Simulation summary

Crystal; Symmetry; Case; Functional; Remark; Result; expt.
Na6Mn2C2AsPO14; Pm, monoclinic; -; GGA-PBEsol; -; formation energy per atom -1.78 eV/atom; -
La2FeAlO6; R-3; -; GGA-PBEsol; -; maximum local spin moment 0.880 μB; -
rhombohedral Bi(11-20); R-3m, rhombohedral; 4.6 Å slab; r²SCAN; -; vacuum work function 4.12 eV; Bi (R-3m): work function = 4.22 eV (relatively uncertain value, photoemission)
Ga3AsSb2; P3m1; -; GGA-PBEsol; -; "a-axis lattice constant 4.228 Å; unit-cell parameter c 10.35 Å; mass density 5.466 g/cm^3; ⟨dNN⟩ 2.553 Å; smallest interatomic separation 2.466 Å"; -
PtCu; R-3m; (10-11) surface, 4.6 Å film; DFT-LDA; -; vacuum work function 5.79 eV; -
face-centered cubic Li; -; -; PBE+D3(BJ); -; cell volume per atom 18.3 Å^3/atom; volume = 21.35 Å³/atom (diffraction)
Ba3ZrSnO7; I4mm, tetragonal; neutral O vacancy (next to 1 Sn and 1 Zr), relative to the pure elements, supercell of 24 atoms; GGA-PBE; -; E_f 4.35 eV; -
AgGaOS; Pmm2, orthorhombic; Cl-for-S substitution, x_Cl = 12.5%; PBE+D3(BJ); -; "a-axis lattice constant 3.301 Å; b 3.629 Å; unit-cell parameter c 5.843 Å; mean distance between the dopant and its 4 nearest neighbours 2.672 Å; change in average atomic volume 1.429 %"; -
Sb3GaSe4Te2; Cm, monoclinic; sheet, 1L; r²SCAN+D3(BJ); -; "⟨dNN⟩ 2.730 Å; thickness between the outermost atoms 6.757 Å; a-axis lattice constant 4.014 Å; b 7.160 Å"; -
WMoS2Te2; P3m1, trigonal; Br-for-S substitution (next to 3 Mo), sublattice concentration 1/8; DFT-LDA; doubtful: it includes the strain energy of another functional's geometry; substitution energy 0.87 eV; -
face-centered cubic Co; -; -; r²SCAN; -; "DOS at the Fermi level 0.621 states/eV per atom; mean magnitude of the group velocity on the Fermi surface 5.589 10⁵ m/s; spin polarisation in the vicinity of the Fermi level -58.76 %; maximum local spin moment 1.963 μB"; Co (cubic close-packed (fcc), nanocrystalline, Fm-3m): ordered moment = 1.8 μB (film, 21.6 nm, for Co, 300 K, SQUID magnetometry)
Zn4SnGeSi2N8; P1, triclinic; -; GGA-PBE; -; "mass density 5.533 g/cm^3; ⟨dNN⟩ 1.873 Å; a-axis lattice constant 5.232 Å; b 5.483 Å; unit-cell parameter c 6.497 Å; mean interatomic distance between germanium and its 4 nearest neighbouring atoms 1.880 Å"; -
BaTa2O6; Pbam, orthorhombic; -; GGA-PBE; -; electron band mass 2.10 m_e; -
Li2HOI; Pnma, orthorhombic; -; r²SCAN; -; cell volume per atom 19.1 Å^3/atom; volume = 19.12 Å³/atom (diffraction)
NiSi3P4; I-42m, tetragonal; neutral antisite Ni on the Si sublattice (site 2 of 2), 32-site supercell; r²SCAN; doubtful: the moment doesn't fit the electron count, so bands are partly filled on this k-mesh; "total spin magnetic moment of the cell 0.595 μB; maximum local spin moment 0.156 μB"; -
Ba4Zr2SnPbO12; I4/mmm, tetragonal; -; revPBE; -; formation energy per atom -2.44 eV/atom; -
TiMoN; I4_1md, tetragonal; -; PET-MAD-S 1.6 (machine-learned potential); -; cell volume per atom 12.1 Å^3/atom; -
1T-CrTe2; -; sheet, 2L; optB88-vdW; -; "mean density of states in a window of roughly ±0.2 eV centred on EF 0.582 states/eV per atom; spin polarisation in the vicinity of the Fermi level 46.72 %; maximum local spin moment 2.926 μB"; -
fct FePt(1 0 1); -; 17.5 Å slab; WC; -; "mean density of states in a window of roughly ±0.2 eV centred on EF 0.766 states/eV per atom; spin polarisation in the vicinity of the Fermi level -45.27 %; maximum local spin moment 2.998 μB"; -
rhombohedral Sb(11-20); -; 19.5 Å slab; WC; doubtful: it includes the strain energy of another functional's geometry; γ_surf 0.49 J/m^2; -
anatase-type ZrO2(1 1 0); I4_1/amd, tetragonal; 8.5 Å slab; r²SCAN; -; calculated direct band gap 4.151 eV; bulk ZrO2 (monoclinic, P21/c): smallest direct gap = 5.3 eV (electron energy loss spectroscopy)
TaS2; -; neutral Ta vacancy in a sheet, 36-atom cell; GGA-PBE; -; vacuum work function 5.24 eV; -
AsPTe3; C2/m; -; HSE06@PBE; -; calculated VBM–CBM gap 0.56 eV; -
La2Al3Si; P-6m2, hexagonal; -; GGA-PBEsol; -; mean density of states in a window of roughly ±0.4 eV centred on EF 0.492 states/eV per atom; -
nevskite (BiSe); -; neutral antisite Bi on the Se sublattice (site 3 of 3), 36-site supercell; PBE+D4; -; calculated energy gap between occupied and unoccupied states 0.000 eV; -
α-Si3N4; P31c, trigonal; C-for-N substitution (site 4 of 4), sublattice concentration 1/16; PBE+D3(BJ); doubtful: it includes the strain energy of another functional's geometry; substitution energy 3.76 eV; -
CdMgZn2O4; Pm; -; GGA-PBEsol; doubtful; "mean electronic dielectric constant ε∞ 5.275; long-wavelength refractive index n∞ averaged over polarisation directions 2.297"; -
Hf3SnS8; P-3m1, trigonal; neutral Hf vacancy (site 2 of 2), 36-site supercell; PBE+D3(BJ); doubtful: the moment doesn't fit the electron count, so bands are partly filled on this k-mesh; "total spin magnetic moment of the cell 2.125 μB; maximum local spin moment 0.197 μB"; -
rock-salt CsCl(0 0 1); Fm-3m, cubic; 6.9 Å slab; HSE06@PBE; -; calculated direct band gap 5.896 eV; bulk CsCl (Pm-3m): band gap = 8.4 eV (approximate, exciton absorption not clearly separated, optical absorption)
InSb; -; (110) film, approx. thickness 9 Å, N instead of the outermost Sb; r²SCAN; -; vacuum work function 4.74 eV; -
TiO2(B); C2/m, monoclinic; (0 0 1) surface plane, 12.5 Å slab; HSE; -; ionization potential 7.91 eV; TiO2 (P42/mnm): ionisation energy = 7.36 eV (single crystal, (001) face, photoelectron spectroscopy)
Ta2CP; P4/mmm, tetragonal; -; GGA-PBE; -; mean density of states in a window of roughly ±0.4 eV centred on EF 0.446 states/eV per atom; -